Computed values

| Crystal | Space group | Case | Functional | Remark | Result | measured |
|---|---|---|---|---|---|---|
| rutile-type osmium dioxide | - | at 2.5 gigapascals | DFT (PBE) | - | mean density of states in a window of roughly ±0.2 eV centred on EF 0.486 states/eV per atom | - |
| cubic rhenium trioxide | - | at 5 gigapascals | revPBE | - | mean density of states in a window of roughly ±0.2 eV centred on EF 0.216 states/eV per atom; ⟨vF⟩ 8.778 10⁵ m/s | - |
| L12 Pt₃Ag | - | - | DFT (PBE) | doubtful | mean density of states in a window of roughly ±0.2 eV centred on EF 0.960 states/eV per atom | - |
| NiAs-type scandium monotelluride | - | uniaxial [0001] strain of +2.4% | DFT (PBEsol) | - | mean density of states in a window of roughly ±0.2 eV centred on EF 0.837 states/eV per atom; ⟨vF⟩ 3.307 10⁵ m/s; free-carrier plasma energy averaged over all directions 3.292 eV; intraband plasma energy for polarisation parallel to the basal plane 3.074 eV; free-carrier plasma energy in the c direction 3.690 eV; product of resistivity and electron mean free path, averaged over directions 16.33 10⁻¹⁶ Ω m² | - |
| ordered In₀.₅Al₀.₅P | R3̄m | - | AM05 | - | mean density of states in a window of roughly ±0.2 eV centred on EF 0.467 states/eV per atom; ⟨vF⟩ 5.809 10⁵ m/s | - |
| TaTi₂C₃ | P3̄m1 | at the lattice parameters of ZrTi₂C₃ | r2SCAN meta-GGA | - | mean density of states in a window of roughly ±0.2 eV centred on EF 0.256 states/eV per atom; free-carrier plasma energy averaged over all directions 5.115 eV; intraband plasma energy for polarisation parallel to the basal plane 5.049 eV; free-carrier plasma energy in the c direction 5.245 eV; product of resistivity and electron mean free path, averaged over directions 12.89 10⁻¹⁶ Ω m²; ρ0λ within the basal plane 13.31 10⁻¹⁶ Ω m² | - |
| Hg3Sb2 | P-3m1 | - | DFT (PBEsol) | - | mean density of states in a window of roughly ±0.2 eV centred on EF 0.442 states/eV per atom | - |
| NbTa₂VC₄ | P4/mmm | - | SCAN | - | mean density of states in a window of roughly ±0.2 eV centred on EF 0.439 states/eV per atom | - |
| AgAl | P63/mmc | - | WC | - | mean density of states in a window of roughly ±0.2 eV centred on EF 0.334 states/eV per atom; ⟨vF⟩ 8.254 10⁵ m/s | - |
| NaCl-type scandium monoselenide | - | - | DFT-LDA | - | mean density of states in a window of roughly ±0.2 eV centred on EF 0.575 states/eV per atom; ⟨vF⟩ 6.802 10⁵ m/s; free-carrier plasma energy averaged over all directions 6.162 eV; product of resistivity and electron mean free path, averaged over directions 9.310 10⁻¹⁶ Ω m² | - |
| β1-Cu3Al | Fm-3m | - | DFT-LDA | - | mean density of states in a window of roughly ±0.2 eV centred on EF 0.266 states/eV per atom; ⟨vF⟩ 11.84 10⁵ m/s | - |
| TaMo₃N₄ | P6̄m2 | - | DFT (PBEsol) | - | mean density of states in a window of roughly ±0.2 eV centred on EF 0.328 states/eV per atom; Voigt–Reuss–Hill shear modulus 242.0 GPa; isotropic Young's modulus in the Voigt–Reuss–Hill (VRH) scheme 597.2 GPa; C11 644.0 GPa; C12 203.9 GPa; C13 223.0 GPa | - |
| Li₃Ga₂ | R3̄m | - | DFT (PBEsol) | - | mean density of states in a window of roughly ±0.2 eV centred on EF 0.184 states/eV per atom; Voigt–Reuss–Hill shear modulus 36.47 GPa; isotropic Young's modulus in the Voigt–Reuss–Hill (VRH) scheme 84.60 GPa; C11 112.9 GPa; C12 13.66 GPa; C13 7.05 GPa | - |
| omega-Zr | P6/mmm | - | DFT (PBE) | - | mean density of states in a window of roughly ±0.2 eV centred on EF 0.997 states/eV per atom; ⟨vF⟩ 3.253 10⁵ m/s | - |
| BaLi | Pm-3m | - | revPBE+D3(BJ) | - | mean density of states in a window of roughly ±0.2 eV centred on EF 1.317 states/eV per atom; ⟨vF⟩ 3.980 10⁵ m/s | - |
| face-centered cubic titanium | - | - | DFT-LDA | - | mean density of states in a window of roughly ±0.2 eV centred on EF 1.672 states/eV per atom; ⟨vF⟩ 3.583 10⁵ m/s; free-carrier plasma energy averaged over all directions 6.100 eV; product of resistivity and electron mean free path, averaged over directions 5.154 10⁻¹⁶ Ω m² | Ti (P63/mmc): plasma energy = 2.52 eV (Drude fit by eye to infrared optical constants) |